## Pb2 Se1 Te1 [R-3m, #166]
PBE results
volume: 32.6 Å³ per atom

## Ni1 Te2 Zr6 [P-62m, #189], +3.6% biaxial strain parallel to (0001)
PBEsol results
volume: 21.4 Å³ per atom

## Mg1 Mn1 Se1 Te1 [Pmm2, #25]
WC results
mean electron effective mass: 0.57 electron masses

## C3 Sn1 [P-6m2, #187]
HSE06 results
calculated band gap: 0.00 eV

## B4 N3 P1 [Pmm2, #25]
PBEsol results
volume: 7.2 Å³ per atom

## C1 N2 Ta2 W1 [Pm, #6]
r2SCAN+rVV10 results
density of states within about 0.2 eV of the Fermi level: 0.129 states/eV per atom

## Ba1 O6 Pb1 Sn1 Zr1 [Pmm2, #25]
PBEsol results
hole mass (harmonic mean over directions): 0.701 m_e

## SiPCl [P1], +0.8% uniaxial strain along [001]
PBEsol+D3(BJ) results
calculated band gap: 0.74 eV

## Cu1 Li1 S1 [P6₃/mmc, #194], +1% biaxial strain parallel to (0001)
r2SCAN results
volume: 14.9 Å³ per atom

## Co7 Nb4 W2 [R-3m, #166]
PBE results
lattice constant a: 4.829 Å
lattice constant c: 25.95 Å

## As2 Ni2 Sr1 [I4/mmm, #139], +2.4% biaxial strain parallel to (001)
PBE results
lattice constant a: 4.258 Å
lattice constant c: 10.21 Å
density: 6.363 g/cm³
mean distance to the nearest neighbour: 2.588 Å
shortest distance from Ni to its first shell of neighbours: 2.403 Å
longest distance from Ni to its first shell of neighbours: 2.403 Å
lab value: unstrained As2 Ni2 Sr1 (ThCr2Si2-type tetragonal, I4/mmm): a = 4.137, c = 10.188 Å (single crystal, 124 K, single-crystal x-ray diffraction)

## Ni3 Pt1 [C2/m, #12], NSP calculation
RPBE results
energy relative to the ferromagnetic start: 66.41 meV per Ni atom

## Fe4CoMn [Pm]
PBEsol results
volume: 10.8 Å³ per atom

## Mo2 S3 Se5 W2 [Cm, #8], -1% biaxial strain parallel to (100)
optB88-vdW results
calculated smallest direct gap: 1.265 eV

## Ga3AlN4 [P3m1]
PBEsol results
calculated band gap: 2.31 eV
lab value: Al0.25Ga0.75N (alloy, amorphous): optical gap = 4.1 eV (film, from transmission cutoff near 300 nm, UV-visible transmission)

## Al5 As1 P4 [Imm2, #44], -2% [100] uniaxial strain
WC results
mean electron effective mass: 0.32 electron masses

## Au1 F6 K2 W1 [Fm-3m, #225]
CHGNet 0.3.0 (machine-learned potential) results
remark: without LO-TO splitting
highest zone-center phonon frequency: 477 cm⁻¹

## wurtzite ZnSe
PBEsol results
density: 5.337 g/cm³
mean distance to the nearest neighbour: 2.442 Å
lattice constant a: 3.982 Å
lattice constant c: 6.543 Å
mean distance from the Se site to its 4 nearest neighbours: 2.443 Å
lab value: density = 5.26 g/cm³ (wurtzite, 300 K), a = 4.003, c = 6.54 Å (wurtzite)

## As1 Na1 Zn1 [P4/nmm, #129], using the NaZnSb cell parameters
PBE results
remark: doubtful: the gap is so narrow that the bands may be crossed or inverted
calculated smallest direct gap: 0.086 eV

## Al1 In1 Sb2 [P-4m2, #115], (001) in-plane biaxial strain of -2.25%, no out-of-plane cell relaxation
LDA results
energy relative to the unstrained cell: 12.02 meV/atom
mean in-plane stress, positive in tension: -2.877 GPa

## VMn [Pm-3m]
PBE results
density of states within about 0.2 eV of the Fermi level: 0.376 states/eV per atom
mean Fermi velocity: 4.766 10⁵ m/s

## B2 N1 P1 [P-4m2, #115]
PET-OMAD-S (machine-learned potential) results
formation energy: -0.38 eV per atom

## Mo2 Nb2 S5 Se3 [P3m1, #156], +1.6% biaxial strain parallel to (0001)
r2SCAN+D3(BJ) results
volume: 20.1 Å³ per atom

## Al1 As1 Ga1 P1 [Pmm2, #25], P = 1.5 GPa
B3LYP results
calculated smallest direct gap: 2.730 eV

## Mg1 O3 Ti1 [R-3c, #167], P = 6 GPa
PBEsol results
change in volume: -2.818 %

## Fe2CoNi [P4/mmm], -0.75% uniaxial strain along [100]
LDA results
remark: doubtful: it includes the strain energy of another functional's geometry
energy relative to the unstrained cell: -1.436 meV/atom

## B6 Cr2 Th1 [Immm, #71], -2% [001] uniaxial strain
r2SCAN results
lattice constant a: 3.114 Å
lattice constant b: 6.591 Å
lattice constant c: 8.174 Å
density: 7.934 g/cm³
mean distance to the nearest neighbour: 1.938 Å
shortest distance from Th to its first shell of neighbours: 2.835 Å
lab value: B6 Cr2 Th1 (Immm): a = 3.158, b = 6.591, c = 8.364 Å (diffraction, on the paper's own axes)

## Bi2 Cl1 Hf1 I1 Zr1, freestanding sheet
PBEsol results
density of states within about 0.2 eV of the Fermi level: 0.517 states/eV per atom

## wurtzite GaN [P6₃mc, #186]
GFN1-xTB (tight binding) results
lowest optical phonon at the zone centre (negative if imaginary): 97.17 cm⁻¹

## S1 Sb2 [Cmce, #64], P = 6 GPa
PBEsol results
longest distance from Sb to its first shell of neighbours: 3.110 Å
change in volume: -9.863 %

## Ag [Fm-3m]
PET-OMAD-S (machine-learned potential) results
shear modulus (Hill average): 40.28 GPa
Young's modulus (Hill average): 108.0 GPa
elastic constant C11: 147.9 GPa
elastic constant C12: 94.98 GPa
elastic constant C44: 53.41 GPa
lab value: shear modulus = 29 GPa (fcc), Young's modulus = 75 GPa (293 K), C11 = 122.2 GPa (single crystal), C12 = 90 GPa (fcc, single crystal), C44 = 45.3 GPa (single crystal, 298 K)

## Hf5Co9As7 [Amm2]
PBE results
formation energy: -0.57 eV per atom